First-principles data

## UNiGa5 (P4/mmm)
DFT-HSE06 results
remark: not the ground state; doubtful: the cells may be in different spin or electronic states, so their differences needn't come from the stated change
average volume per atom: 17.4 A^3/atom
measured: volume 17.32 Å³/atom (diffraction)

## ordered In0.5Ga0.375Al0.125As (P-4m2), uniaxial strain ε = +3% along [110]
DFT-r2SCAN results
average volume per atom: 25.8 A^3/atom

## ZrAgAl (Imma)
AM05 results
average volume per atom: 17.9 A^3/atom

## Hg3BeS4 (R3m)
DFT-r2SCAN results
average volume per atom: 23.0 A^3/atom

## Ca3Fe2O5Br2 (I4/mmm), (001) plane strained biaxially by -3%
rev-vdW-DF2 results
average volume per atom: 14.9 A^3/atom

## Y3GaO6 (Cmc21), +2.4% uniaxial strain along [100]
DFT-HSE06 results
average volume per atom: 13.4 A^3/atom

## Sr2Zn2As3 (C2/m), -3.6% biaxial strain in the (001) plane
DFT-PBEsol results
average volume per atom: 22.3 A^3/atom
measured: unstrained Sr2Zn2As3 (C2/m): volume 23.86 Å³/atom (173 K, diffraction)

## BaYMn4P4 (P4/mmm)
rMS-RPBEl results
remark: doubtful
average volume per atom: 16.6 A^3/atom

## Nb2VMn3 (P63/mmc), 120° spin structure
DFT-r2SCAN results
remark: doubtful
average volume per atom: 14.4 A^3/atom

## BaAl2SnO6 (P4/mmm), 8 GPa
DFT-r2SCAN results
average volume per atom: 10.2 A^3/atom

## BaAu (Pnma)
BEEF-vdW results
average volume per atom: 35.3 A^3/atom
measured: volume 32.83 Å³/atom (diffraction)

## TiPt8 (I4/mmm), uniaxial strain ε = -3% along [110]
MEAM (force field) results
average volume per atom: 15.1 A^3/atom
measured: unstrained TiPt8 (I4/mmm): volume 14.96 Å³/atom (diffraction)

## Ti5In (Cmmm), -0.75% uniaxial strain along [010]
DFT-r2SCAN results
average volume per atom: 17.8 A^3/atom

## Ta5VCr2 (I4/mmm), (110) plane strained biaxially by +4.5%
MACE-MPA-0 (machine-learned potential) results
average volume per atom: 16.8 A^3/atom

## Y2Fe2O5 (P42/m)
DFT-r2SCAN results
remark: doubtful
average volume per atom: 12.3 A^3/atom

## ScGaAl2O6 (P-3m1), -1.5% uniaxial strain along [0001]
DFT-r2SCAN results
average volume per atom: 9.9 A^3/atom

## Fe3CoPdIr (P3m1)
PET-OMat-S (machine-learned potential) results
average volume per atom: 13.1 A^3/atom

## Pd6NiBi (P4/mmm), uniaxial strain ε = -2% along [001]
DFT (LDA) results
average volume per atom: 14.7 A^3/atom

## tetrataenite (NiFe)
PET-OMat-S (machine-learned potential) results
average volume per atom: 11.2 A^3/atom
measured: volume 11.49 Å³/atom (diffraction)

## Ti2V2C3 (C2/m), (001) plane strained biaxially by -1.5%
PET-MAD-S 1.6 (machine-learned potential) results
average volume per atom: 10.5 A^3/atom

## LuScSi (I4/mmm)
r2SCAN-L results
average volume per atom: 21.6 A^3/atom

## Cr2MoVN4 (P3m1), P3m1 order with 4% unlike pairs
PET-OMat-S (machine-learned potential) results
average volume per atom: 8.9 A^3/atom

## ordered AlP0.5Sb0.5 (Ama2)
DFT-PBEsol results
average volume per atom: 24.5 A^3/atom

## PtNiPb2O6 (R3)
DFT-PBEsol results
remark: doubtful
average volume per atom: 12.0 A^3/atom

## Cu4Hg2SiGeS4Se4 (P1), at 4 GPa
DFT-HSE06 results
average volume per atom: 20.3 A^3/atom

## W2CoAl3 (R-3m), (0001) plane strained biaxially by -1.5%
EAM (force field) results
remark: doubtful: it relaxed to a cell whose proportions differ from the given one's by over 8%
average volume per atom: 15.0 A^3/atom

## Mg5Zr4 (I4/mmm), (110) plane strained biaxially by -1%
DFT-PBEsol results
average volume per atom: 22.0 A^3/atom

## Zn7CuO8 (P4/mmm), +2% biaxial strain in the (110) plane
DFT-r2SCAN results
average volume per atom: 9.9 A^3/atom

## BaSrCa2Bi2O (I4mm)
DFT-PBEsol results
average volume per atom: 29.3 A^3/atom

## Ni4VSi3 (Cmm2)
DFT-PBEsol results
average volume per atom: 11.2 A^3/atom

## YRh2GeP (I4mm)
HISS results
average volume per atom: 16.0 A^3/atom

## GeSeS (P4/mbm)
DFT-HSE06 results
average volume per atom: 20.7 A^3/atom